| formula | space group | case | theory | result | experiment |
|---|---|---|---|---|---|
| calcium plumbate | Pbam, orthorhombic | - | HSE06 | calculated band gap E_g 2.75 eV | band gap = 2.94 eV (orthorhombic, powder) |
| C14 LuTc2 | - | - | r2SCAN+rVV10 | magnetic moment 0.00 μB/atom | - |
| Y3ScO6 | Ia-3 | - | r²SCAN | cell volume per atom 14.2 Å3/atom | - |
| CuGa31Sb8As24 | R3m, rhombohedral | - | r2SCAN+rVV10 | ΔE_f -0.33 eV atom⁻¹ | - |
| Ag3AuGa | Pnma, orthorhombic | - | r²SCAN | D_calc 11.47 g/cm³; E_hull (compound itself excluded from the hull) 53 meV/atom; E_coh per atom 3.01 eV atom⁻¹; N(E_F) 0.26 per eV per atom | - |
| Sc3TeS | Pnma | - | r²SCAN | cell volume per atom 20.9 Å3/atom | - |
| MnSc2O4 | Fd-3m | - | HSE06 | magnetic moment 0.00 μB/atom | - |
| (001)-oriented Ba9Nb10O30 surface | P-1, triclinic | - | RPBE | RPBE adsorption energy of C 4.20 eV | - |
| Sc5SnS4 | C2/m, monoclinic | - | r²SCAN | D_calc 4.09 g/cm³; E_hull (compound itself excluded from the hull) 82 meV/atom; E_coh per atom 5.29 eV atom⁻¹; N(E_F) 0.47 per eV per atom | - |
| Y2Zr2N3 | R-3m, rhombohedral | - | r²SCAN | cell volume per atom 15.4 Å3/atom | - |
| Cd4Te6O13Cl6 | P-1, triclinic | interstitial Cd | the study of a defect in DD-RSH-CAM (with r2SCAN+rVV10's lattice and size correction) | donor ionisation energy E_C − E_D calculated with DD-RSH-CAM 2.15 eV; depth of the deepest CTL from the closest band edge (DD-RSH-CAM functional) 2.15 eV | - |
| Ti4Ta2Nb5 | P-1 | - | r²SCAN | cell volume per atom 17.7 Å3/atom | - |